Calculated properties

Q: What does r2SCAN meta-GGA give for Au2Mg2Ca (space group I4/mmm, no. 139)?
A: The N(E) within ~0.2 eV of E_F is 0.420 states/eV per atom, the directionally averaged bare plasma frequency is 6.103 eV, the intraband plasma energy for polarisation parallel to the basal plane is 6.039 eV, the Drude plasma energy ħω_p along the c axis is 6.229 eV, the orientationally averaged ρλ figure of merit is 12.25 10⁻¹⁶ Ω m² and the ab-plane ρ × λ is 12.31 10⁻¹⁶ Ω m².

Task: estimate the r2SCAN meta-GGA result for ZnCuY2As2O2 (space group P-4m2, no. 115) (biaxially strained by +0.8% in the (110) plane).
Answer: lowest zone-centre optic mode frequency (negative when imaginary) 51.95 cm-1

Task: estimate the MACE-MPA-0 (machine-learned potential) result for ordered Mg0.5Hg0.5Se (space group I-42d, no. 122).
Answer: atomic volume 29.0 Å³ per atom

Q: What does SCAN give for MoTiNb2 (space group F-43m, no. 216)?
A: The N(E) within ~0.2 eV of E_F is 1.478 states/eV per atom and the Fermi-surface average of v_F is 4.484 10⁵ m/s.

Q: What does DFT (PBEsol) give for Au4Sc (space group C2/m, no. 12)?
A: The theoretical density is 16.06 g/cm³, the average distance from each atom to its closest neighbor is 2.863 angstrom, the a-axis length is 9.239 angstrom, the cell length b is 4.026 angstrom, the cell length c is 6.536 angstrom and the β angle of the conventional unit cell is 134.9 degrees.

Task: estimate the DFT (PBEsol) result for Ni2NbTi3 (space group P4/mmm, no. 123).
Answer: atomic volume 14.3 Å³ per atom

Task: estimate the DFT (PBEsol) result for ZnAl2SnO6 (space group R3).
Answer: lowest zone-centre optic mode frequency (negative when imaginary) 136.1 cm-1, mean electronic dielectric constant ε_∞ 4.074, orientationally averaged refractive index in the long-wavelength limit 2.018 and refractive index difference n_e − n_o -0.056

Q: What does HSEsol give for CdZn2Sc3 (space group P4/mmm, no. 123)?
A: The theoretical band gap is 0.00 eV.

Q: What does HISS give for Cd5MgS2Te4 (space group P3m1, no. 156) (remark: without LO-TO splitting)?
A: The highest-frequency Γ mode without LO–TO splitting is 371 cm-1.

Task: estimate the vdW-DF3-opt2 result for PbCdSn2Se4 (space group C2/m) (remark: doubtful: it includes the strain energy of another functional's geometry).
Answer: enthalpy of formation -0.48 eV/atom

Task: estimate the HSE06 hybrid DFT result for AlGaZn (space group F-43m, no. 216).
Answer: stiffness matrix element C44 27.81 GPa, Hill-averaged Poisson ratio 0.363, speed of sound (longitudinal, polycrystalline) 4.242 km s⁻¹, v_t (polycrystal) 1.966 km s⁻¹ and elastic Debye temperature θ_D 251.0 K

Task: estimate the evGW@r2SCAN result for bismuth copper oxysulfide (space group P4/nmm, no. 129).
Answer: theoretical band gap 1.02 eV
In experiments on it, the band gap is 1.1 eV (tetragonal ZrCuSiAs type, powder, 300 K, UV-Vis diffuse reflectance).

Q: What does PBEsol0 give for ZrGa2ZnN4 (space group I-4, no. 82)?
A: The lowest zone-centre optic mode frequency (negative when imaginary) is 176.2 cm-1.

Task: estimate the DFT (PBEsol) result for AuNiMg2 (space group Fm-3m, no. 225).
Answer: lowest zone-centre optic mode frequency (negative when imaginary) 97.41 cm-1, electron-phonon coupling constant λ 0.315 and conduction-electron mean free path at 300 K 15.59 nm

Q: What does HSE06 hybrid DFT give for ordered Y3Al0.5Ga0.5Se2 (space group C2/m, no. 12)?
A: The N(E) within ~0.4 eV of E_F is 0.193 states/eV per atom and the highest Γ-point phonon frequency of the simulation cell is 307.0 cm-1.

Q: What does r2SCAN+rVV10 give for MgZr3N (space group Pmmm)?
A: The enthalpy of formation is -0.82 eV/atom.

Task: estimate the DFT (PBEsol) result for Ti2MnB6 (space group R-3m).
Answer: net magnetic moment μ 0.24 μ_B/atom

Task: estimate the r2SCAN+SOC result for Nb3TiB4 (space group Cm, no. 8).
Answer: atomic volume 11.2 Å³ per atom

Q: What does PET-OMat-S (machine-learned potential) give for Mn8BC3 (space group P422, no. 89)?
A: The elastic Debye temperature θ_D is 527.2 K.

Task: estimate the AM05+SOC result for Mg2ScPd (space group F-43m).
Answer: atomic volume 18.5 Å³ per atom

Q: What does r2SCAN meta-GGA give for Ti3Hf (space group P63/mmc)?
A: The atomic volume is 18.6 Å³ per atom.

Q: What does r2SCAN meta-GGA give for Zr5Ti (space group C2/m, no. 12)?
A: The mean first-shell distance at the Zr site is 3.252 angstrom.

Q: What does HISS give for HgAgNaSiTe4 (space group I-4, no. 82)?
A: The theoretical minimum direct energy gap is 1.887 eV.

Task: estimate the r2SCAN meta-GGA result for ordered Sc0.2In0.6Al0.2N (space group R3m, no. 160) (+2% uniaxial strain parallel to [1-100]).
Answer: strain energy per atom 2.895 meV atom⁻¹ and uniaxial stress (tension positive) 3.278 GPa